Simulation summary

[GGA-PBEsol] Al3B4N6As [R3m]: volume per atom = 8.9 Å^3/atom
[DD-PBE0] β-TaNO [P21/c], at 20 GPa: calculated bandgap energy = 2.88 eV; vs observed: TaNO (P21/c) at ambient pressure: band gap 2.4 eV (powder, diffuse reflectance)
[r²SCAN] L11 PtCu: density of states within about 0.2 eV of the Fermi energy = 0.389 states/eV per atom, mean Fermi speed = 7.999 10⁵ m/s, G_VRH = 84.27 GPa, Hill-averaged Young's modulus = 224.1 GPa, C11 = 382.9 GPa, C12 = 153.0 GPa
[GGA-PBEsol] BaPdSn2 [C2/c]: density of states within about 0.2 eV of the Fermi energy = 0.575 states/eV per atom, relative energy vs. the Cmcm polymorph = 82.68 meV atom⁻¹